[r²SCAN+D3] C15 ScCo₂: energy of formation = -0.3 eV per atom [experimental value: formation enthalpy -0.3368 eV/atom (powder, direct synthesis calorimetry)]
[optB86b-vdW] InI (Cmcm): energy of formation = -0.5 eV per atom [experimental value: formation enthalpy -116.3 kJ/mol (298 K)]
[LAK] PbVO₂(SeO₃)F (Pbca): energy of formation = -1.9 eV per atom
[vdW-DF-cx] PtCu3 (Pm-3m): energy of formation = -0.1 eV per atom [experimental value: formation enthalpy -43.19 kJ/mol (powder, direct synthesis calorimetry)]